DFT results

Formula	Space group	lab value	Theory	Calculated VBM–CBM gap [eV]
Ca2ScAlS5	Cmc21	-	DFT-r2SCAN	2.22
monoclinic WBaTeO₅F₂	P2₁/c, monoclinic	-	DFT-HSE06	4.55
La2Ni6Al	P-3m1	-	DFT-r2SCAN	0.00
monoclinic Ba-Mg-Bi compound Ba₃Mg₂Bi₄	C2/m, monoclinic	-	DFT-HSE06	0.21
triclinic lanthanum titanium oxide La₄Ti₃O₁₂	P1̄, triclinic	La4Ti3O12 (R-3): band gap = 3.9 eV (powder, diffuse reflectance)	DFT-HSE06	4.86
monoclinic Fe₃AmB₄O₁₂	C2, monoclinic	-	r2SCAN+U	0.81
monoclinic SrSbS₂I	P2₁/m, monoclinic	-	r2SCAN+rVV10	2.01
monoclinic scandium tantalum sulfide ScTaS₄	C2/m, monoclinic	-	DFT-HSE06	0.65
rhombohedral CuRa₂O₂Br	R3̄m, rhombohedral	-	DFT-HSE06	3.50
tetragonal V-Mo-Cr compound V₅Mo₄Cr	P4/mmm, tetragonal	-	DFT-r2SCAN	0.00
monoclinic manganese aluminum telluride Mn₃AlTe₆	Pm, monoclinic	-	DFT-HSE06	0.00
orthorhombic francium sulfide Fr₂S₃	Cmc2₁, orthorhombic	-	DFT-HSE06	2.37